We ran WC on AlBN<sub>2</sub> in P-4m2 (sheared by +0.75% between the [100] and [001] axes) and found that its theoretical band gap E<sub>g</sub> is 2.96 eV.
When RuRhZnSn in F-43m is calculated with HISS (remark: without LO-TO splitting), the highest-frequency Γ mode without LO–TO splitting is 219 cm⁻¹.
When RhPdO2 in R-3m (-1% uniaxial strain along [11-20]) is calculated with r2SCAN (remark: without LO-TO splitting), the highest-frequency Γ mode without LO–TO splitting is 676 cm⁻¹. Measurements on unstrained RhPdO2 (delafossite, R-3m) find a highest zone-centre phonon of 664 cm⁻¹ (A1g, highest of Raman-active modes only, Raman scattering).
We ran r2SCAN on Li<sub>2</sub>PtO<sub>3</sub> in C2/m (+1.5% axial strain in the [100] direction) and found that its lattice parameter a is 5.273 Å, its lattice parameter b is 8.936 Å, its length of lattice vector c is 5.075 Å, its crystal density is 7.625 g/cm3, its average nearest-neighbor distance ⟨d<sub>NN</sub>⟩ is 2.056 Å and its shortest Pt nearest-neighbour distance is 2.027 Å. Experiment gives Li2PtO3 (C2/m) a = 5.184 Å (on the paper's own axes).
We ran PBEsol on Al<sub>3</sub>Au<sub>2</sub>Zn in P4/mmm (remark: without LO-TO splitting) and found that its highest-frequency Γ mode without LO–TO splitting is 347 cm⁻¹.
We ran MS2 on ordered AgGaS<sub>1.5</sub>Te<sub>0.5</sub> in C2 (remark: doubtful: it includes the strain energy of another functional's geometry) and found that its enthalpy of formation is -0.41 eV per atom.
When Ba<sub>2</sub>P in I4/mmm (constrained to the Ba<sub>2</sub>As lattice) is calculated with PBEsol, the average nearest-neighbor distance ⟨d<sub>NN</sub>⟩ is 3.302 Å and the average distance from the P site to its 9 nearest neighbors is 3.467 Å.
When NbWAl in Imma is calculated with PBEsol, the density of electronic states g(E) within roughly 0.2 eV on either side of the Fermi level is 0.645 states/eV per atom, the Hill shear modulus is 87.99 GPa, the E<sub>VRH</sub> is 230.7 GPa, the Poisson's ratio from the Hill-averaged bulk and shear moduli is 0.311, the aggregate compressional wave velocity V<sub>P</sub> is 5.573 km s⁻¹ and the v<sub>t</sub> (polycrystal) is 2.919 km s⁻¹.
When NbRu<sub>5</sub>Si<sub>4</sub> in P4/mmm is calculated with BEEF-vdW, the enthalpy of formation is -0.58 eV per atom.
When Ta<sub>2</sub>Nb in P4/nmm is calculated with HSE06, the lowest zone-centre optic mode frequency (negative when imaginary) is 52.26 cm⁻¹.
When In<sub>4</sub>Ga<sub>3</sub>P<sub>7</sub> in R3m is calculated with PET-OMAD-S (machine-learned potential), the Hill shear modulus is 34.47 GPa, the E<sub>VRH</sub> is 88.71 GPa, the elastic stiffness constant C<sub>11</sub> is 120.4 GPa, the elastic stiffness constant C<sub>12</sub> is 44.90 GPa, the elastic stiffness constant C<sub>13</sub> is 38.97 GPa and the elastic stiffness constant C<sub>33</sub> is 137.7 GPa.
We ran LDA on ordered Hg<sub>0.25</sub>Zn<sub>0.75</sub>S<sub>0.25</sub>Te<sub>0.75</sub> in R3m and found that its enthalpy of formation is -0.39 eV per atom.
When Li2CdGeSe4 in I-42m is calculated with PET-OMat-S (machine-learned potential) (remark: without LO-TO splitting), the highest-frequency Γ mode without LO–TO splitting is 272 cm⁻¹.
When ordered Ga<sub>0.75</sub>Al<sub>0.25</sub>N in P-43m (-0.8% axial strain in the [001] direction) is calculated with PBEsol on HSE06 bands + SOC (remark: doubtful), the isotropically averaged hole mobility (T = 300 K) is 59.15 cm² V⁻¹ s⁻¹, the μ<sub>p</sub> (∥ stress, 300 K) is 62.04 cm² V⁻¹ s⁻¹ and the average hole mobility perpendicular to the stress at 300 K is 57.70 cm² V⁻¹ s⁻¹.
When Zr4CN2 in I-4m2 is calculated with SOGGA, the enthalpy of formation is -1.41 eV per atom.
We ran MACE-MPA-0 (machine-learned potential) on Li3PSe4 in Pmn21 (at 6 GPa) and found that its mean atomic volume is 20.1 A^3/atom.
When La<sub>3</sub>HfSc<sub>2</sub>Ga<sub>6</sub> in Cmmm is calculated with HISS, the density of electronic states g(E) within roughly 0.4 eV on either side of the Fermi level is 0.446 states/eV per atom.
When MoNi in Pmma (sheared by +6.75% between the [001] and [100] axes) is calculated with HSE06 (remark: without LO-TO splitting), the highest-frequency Γ mode without LO–TO splitting is 277 cm⁻¹.
When Na<sub>2</sub>PbI<sub>4</sub> in Cmmm (-1.2% equibiaxial strain in (001)) is calculated with r2SCAN, the lattice parameter a is 9.030 Å, the lattice parameter b is 12.88 Å, the length of lattice vector c is 4.632 Å, the crystal density is 4.692 g/cm3, the average nearest-neighbor distance ⟨d<sub>NN</sub>⟩ is 3.225 Å and the shortest Na nearest-neighbour distance is 3.219 Å.
We ran HSE06+D3(BJ) on Y<sub>2</sub>H<sub>2</sub>SeS<sub>3</sub> in Pm (-0.75% axial strain in the [010] direction) and found that its lowest zone-centre optic mode frequency (negative when imaginary) is 56.65 cm⁻¹.
We ran r2SCAN on SbPO<sub>4</sub> in Cmcm and found that its theoretical lowest direct bandgap is 4.353 eV.
We ran HSE06 on RbAgF<sub>2</sub> in R-3m and found that its crystal density is 3.649 g/cm3, its average nearest-neighbor distance ⟨d<sub>NN</sub>⟩ is 2.236 Å, its lattice parameter a is 4.170 Å, its length of lattice vector c is 20.97 Å and its average distance from the Rb site to its 6 nearest neighbors is 2.811 Å.
When Hg<sub>6</sub>ZnS<sub>2</sub>Se<sub>5</sub> in R3m is calculated with PET-OMAD-S (machine-learned potential) (remark: without LO-TO splitting), the highest-frequency Γ mode without LO–TO splitting is 258 cm⁻¹.
When CsAgCl2 in P4/nmm is calculated with r2SCAN (remark: without LO-TO splitting), the highest-frequency Γ mode without LO–TO splitting is 219 cm⁻¹.